Computed values

Bi1 Sb2 (space group No. 164) | r²SCAN+rVV10 | photon-energy span of the hyperbolic band 0.00 eV | chroma in the L*a*b* color space 4 | CIELAB lightness 90 | a* -3 | CIE 1976 colour parameter b* -2 | minimum ħω_p over polarizations 1.91 eV
Mg1 O6 Sn2 Sr1 (space group No. 12) | DFT-HSE06 | calculated bandgap energy 4.63 eV
Rb2Te2 (space group P-62m) | r²SCAN+rVV10 | formation energy -1.00 eV/atom
ordered Ga0.5Al0.5Br2 (space group No. 52) | DFT-HSE06 | calculated lowest direct bandgap 4.87 eV
Al4 H3 Si4 Sr4 (space group No. 156) | DFT-r2SCAN | net magnetization 0.00 μB/atom
Ba2 Cu1 H6 Li1 (space group No. 225) | DFT-HSE06 | calculated bandgap energy 2.06 eV
GaTaO4 (space group Pbcn), temperature: 300 | Boltzmann equation in PET-MAD, on a structure that the potential relaxed and DFT didn't | average lattice thermal conductivity at 300 K from the Boltzmann transport equation with a machine-learned potential 8.83 W/m·K | MLIP-BTE lattice thermal conductivity κL in the best-conducting direction at 300 K 10.23 W/m·K | MLIP-BTE phonon thermal conductivity at 300 K, minimised over all directions 6.64 W/m·K | max/min LTC anisotropy at 300 K (MLIP-BTE) 1.54 | isotropic average of κl at 300 K in the absence of isotopic disorder (MLFF-based Boltzmann transport calculation) 8.85 W/m·K | mean relative phonon linewidth at 300 K (BTE, machine-learning potential) 1.9 %
Ba1 Bi1 Pd1 (space group No. 194) | DFT-r2SCAN | mean atomic volume 31.8 Å3/atom
GaAlCl4 (space group I-42m) | r²SCAN+D4 | ρ 2.34 g/cc | energy relative to competing phases 21 meV/atom
B1 Li1 O5 U1 (space group No. 1) | DFT-PBEsol | net magnetization 0.00 μB/atom
VReSi4 (space group Cmmm) | DFT-r2SCAN | ρ 7.64 g/cc | energy relative to competing phases -11 meV/atom | cohesive energy Ec 5.58 eV/atom | DOS at the Fermi level 0.10 per eV per atom
rock-salt NaF | r²SCAN+rVV10 | ρ 2.92 g/cc | energy relative to competing phases -625 meV/atom | cohesive energy Ec 3.99 eV/atom; vs lab value: density 2.79 g/cm³ (villiaumite, cubic), cohesive energy 3.92 eV per atom (NaCl structure)
In2 Se3 (space group No. 164) | HSE06+D3 (remark: without LO-TO splitting) | highest-frequency Γ mode without LO–TO splitting 219 cm-1; vs lab value: In2 Se3 (3-layer polytype, R3m): highest zone-centre phonon 250 cm⁻¹ (295 K, micro-Raman)
Hf1 Pb1 S3 (space group No. 62) | r²SCAN+rVV10 | ρ 6.81 g/cc | energy relative to competing phases -17 meV/atom | cohesive energy Ec 5.17 eV/atom; vs lab value: density 6.84 g/cm³ (orthorhombic, X-ray density)
Ac3 Ir2 Ru1 Sn3 (space group No. 189) | BEEF-vdW | formation energy -0.64 eV/atom
Cs1 Hf1 K1 O3 (space group No. 107) | DFT-r2SCAN | net magnetization 0.00 μB/atom
L12 NaPb3 | DFT-r2SCAN | mean atomic volume 29.2 Å3/atom; vs lab value: volume 29.13 Å³/atom (diffraction)
Bi3 K1 Te1 Ti3 (space group No. 42) | DFT-r2SCAN | square root of the Fermi-surface average of v_F² 3.29 10⁵ m/s | plasma frequency anisotropy ωp,mid/ωp,min 5.6
Hg1 Li2 Na6 (space group No. 99) | DFT-r2SCAN | total solar absorptance of a smooth, flat surface 9 % | plasmonic figure of merit −ε′/ε″ at 555 nm 5.04 | reflectance at 555 nm 89 % | luminous transmittance in daylight (10 nm film) 69 % | variation of reflectance R with polarisation at 555 nm 3 points | plasma frequency anisotropy ωp,mid/ωp,max along the principal axes 0.96
Pb2 Ra3 Se2 (space group No. 166) | r²SCAN+rVV10 | calculated bandgap energy 0.00 eV
Ag1 O6 Ta1 W1 (space group No. 44) | DFT-r2SCAN | ion-clamped dielectric constant 4.93 | minimum optical vibrational frequency -145 cm-1 | highest zone-centre phonon wavenumber with the longitudinal-optical (LO) correction 976 cm-1
YOsBeH6 (space group F-43m) | DFT-PBEsol | mean atomic volume 8.8 Å3/atom
PdAl (space group P213) | DFT-r2SCAN | ρ 7.70 g/cc | energy relative to competing phases -92 meV/atom | cohesive energy Ec 4.77 eV/atom | DOS at the Fermi level 0.25 per eV per atom; vs lab value: PdAl (rhombohedral, R-3): density 7.75 g/cm³ (298 K, X-ray density, X-ray diffraction)
B2 Ba1 O6 Ti1 (space group No. 31) | DFT-r2SCAN | formation energy -3.00 eV/atom